formula  symmetry  theory  remark  result  measured
SrScO<sub>2</sub>  R-3m  DFT-r2SCAN  -  density 5.09 g/cm³; energy above competing phases 196 meV/atom; cohesive energy 5.87 eV/atom; states at Fermi level 0.31 per eV per atom  -
Cu2MnTiO6  Ibca  r2SCAN+U  -  magnetic moment 0.0 μB per atom  -
ZrO2  P4/nmm  DFT-r2SCAN  -  volume 10 Å³ per atom  ZrO2 (P21/c): volume 11.72 Å³/atom (diffraction)
ReFeNi2  C2/m  DFT-r2SCAN  the magnetic order is undecided  largest atomic moment 3.27 μB; magnetisation 1.00 T; size of the spin polarisation at Fermi level 37 %; lead of parallel spins over the best other order 0.0 meV per magnetic atom  -
ordered Hg<sub>0.5</sub>Zn<sub>0.5</sub>O  R-3m  DFT-r2SCAN  -  volume 13 Å³ per atom  -
ZrTi<sub>2</sub>C  R-3m  DFT-r2SCAN  -  magnetic moment 0.0 μB per atom  -
Sc4SiS3  I4/mmm  DFT-r2SCAN  -  magnetic moment 0.0 μB per atom  -
MnCo<sub>2</sub>B<sub>4</sub>  Immm  DFT-r2SCAN  -  bulk modulus 265 GPa  -